{"compound": "InAl3As3Sb", "space_group": "P3m1", "system": "neutral antisite Sb on the As sublattice (Sb_As) (next to 4 Al), 32-atom simulation cell", "method": "evGW0@PBEsol", "calculated widest gap near the Fermi level [eV]": 1.137, "calculated gap between filled and empty levels [eV]": 1.137}
{"compound": "pyrochlore lanthanum stannate", "method": "DD-RSH-CAM", "calculated widest gap near the Fermi level [eV]": 5.657, "calculated gap between filled and empty levels [eV]": 5.657, "experimental value": "band gap 4.3 eV (pyrochlore)"}
{"compound": "InGaN2 (indium gallium nitride)", "space_group": "P-4m2", "method": "HSE06", "calculated widest gap near the Fermi level [eV]": 1.357, "calculated gap between filled and empty levels [eV]": 1.357, "experimental value": "In0.5Ga0.5N (alloy, wurtzite, P63mc): band gap 1.75 eV (film, 295 K, optical absorption)"}
{"compound": "CsGdZnTe3", "space_group": "Cmcm", "method": "r2SCAN0", "calculated widest gap near the Fermi level [eV]": 2.836, "calculated gap between filled and empty levels [eV]": 2.836, "largest spin moment on one atom [μB]": 6.847, "experimental value": "band gap 2.13 eV (single crystal, single-crystal optical absorption)"}
{"compound": "Li2CaBr4", "space_group": "C2/m", "system": "Te substituting for Br (3-fold site), 1 in 20", "method": "HSE06", "calculated widest gap near the Fermi level [eV]": 2.811, "calculated gap between filled and empty levels [eV]": 1.747, "net spin moment of the cell [μB]": 1, "largest spin moment on one atom [μB]": 0.507}
{"compound": "CsK2InCl6 (cesium potassium indium chloride)", "space_group": "R3", "system": "Se incorporated on the Cl sublattice (Se_Cl) (site 1 of 2), 1/18 substitution", "method": "mBJ", "remark": "doubtful", "calculated widest gap near the Fermi level [eV]": 2.842}
{"compound": "InGa6P3As4", "space_group": "P1", "system": "neutral Ga vacancy (V_Ga) (site 3 of 6), 28-atom simulation cell", "method": "TASK", "calculated widest gap near the Fermi level [eV]": 1.605, "calculated gap between filled and empty levels [eV]": 0.000}
{"compound": "stannite Cu2ZnSiTe4", "space_group": "I-42m", "system": "Se incorporated on the Cu sublattice (Se_Cu), 1/10 substitution", "method": "r2SCAN+rVV10", "calculated widest gap near the Fermi level [eV]": 0.573, "calculated gap between filled and empty levels [eV]": 0.000, "experimental value": "undoped Cu2ZnSiTe4 (stannite, I-42m): band gap 1.47 eV (300 K, direct)"}
{"compound": "Hf-Fe-Zn compound HfFeZn4", "space_group": "F-43m", "system": "Ti incorporated on the Hf sublattice (Ti_Hf), 1/4 substitution", "method": "r2SCAN+rVV10", "remark": "doubtful: a missing or small moment may come from starting with too little spin, or none", "calculated widest gap near the Fermi level [eV]": 0.359, "calculated gap between filled and empty levels [eV]": 0.359}
{"compound": "ilmenite-type nickel(II) titanate", "system": "W incorporated on the Ti sublattice (W_Ti), 1/8 substitution", "method": "sX-LDA", "remark": "not the ground state; doubtful", "calculated widest gap near the Fermi level [eV]": 3.581, "calculated gap between filled and empty levels [eV]": 0.875, "net spin moment of the cell [μB]": 14, "largest spin moment on one atom [μB]": 1.808}
{"compound": "Ag2SiS3", "space_group": "Cmc21", "method": "HSE06", "calculated widest gap near the Fermi level [eV]": 2.429, "calculated gap between filled and empty levels [eV]": 2.429}
{"compound": "HP2-silicon disulfide", "space_group": "P21/c", "method": "HSE06", "calculated widest gap near the Fermi level [eV]": 3.923, "calculated gap between filled and empty levels [eV]": 3.923}
{"compound": "Cd4ZnS4Se", "space_group": "Cm", "system": "neutral Se-on-Cd antisite (site 3 of 4), 30-atom cell", "method": "PBEsol", "calculated widest gap near the Fermi level [eV]": 0.680, "calculated gap between filled and empty levels [eV]": 0.680}
{"compound": "Pb6SSe4Te", "space_group": "P1", "system": "neutral S interstitial, 36-atom cell", "method": "HSE06", "calculated widest gap near the Fermi level [eV]": 0.705, "calculated gap between filled and empty levels [eV]": 0.705}
{"compound": "InGa3As4 (indium gallium arsenide)", "space_group": "Pm", "system": "neutral antisite As on the In sublattice (As_In), 32-atom simulation cell", "method": "HSE06", "calculated widest gap near the Fermi level [eV]": 0.267, "calculated gap between filled and empty levels [eV]": 0.267, "experimental value": "In0.25Ga0.75As (alloy, F-43m): band gap 1.18 eV (film, strained on GaAs, optical measurement)"}
{"compound": "Ti4Pt3NiGe4 (titanium platinum nickel germanide)", "space_group": "R3m", "method": "HSEsol", "calculated widest gap near the Fermi level [eV]": 1.256, "calculated gap between filled and empty levels [eV]": 1.256}